We ran r2SCAN+rVV10 on Bi2CdBa2 (100) (Cmc2_1, #36) (thickness t = 7.5 Å) and found that its calculated smallest direct gap is 0.479 eV.
When ordered Sc0.5Ga0.5N (Cm, #8) is calculated with HISS, the calculated smallest direct gap is 3.685 eV.
We ran HSE06 hybrid DFT on NbLaO4 (110) (Cmc2_1, #36) (thickness t = 7.6 Å) and found that its calculated smallest direct gap is 5.021 eV. Experiment gives NbLaO4 (C2/c) an optical gap of 4.35 eV (from a fit that allows for excitons, at an unstated temperature, by diffuse reflectance, on a powder).
When SnAgSb (110) (F-43m, #216) (thickness t = 7.1 Å) is calculated with HSE06 hybrid DFT, the calculated smallest direct gap is 0.673 eV.
We ran DFT-LDA on the (010) surface of La2ScInO6 (P21/c) (11.3 Å film) and found that its calculated smallest direct gap is 2.669 eV.
When TlHgCl (100) (P4/nmm, #129) (thickness t = 4.4 Å) is calculated with GGA-PBEsol, the calculated smallest direct gap is 2.645 eV.
We ran HISS on Zn3Cd2STe4 (11-20) (R3m, #160) (thickness t = 6.5 Å) and found that its calculated smallest direct gap is 2.838 eV.
When Al2Ga3P4Sb (010) (Imm2, #44) (thickness t = 7.9 Å) is calculated with HSE06 hybrid DFT, the calculated smallest direct gap is 1.597 eV.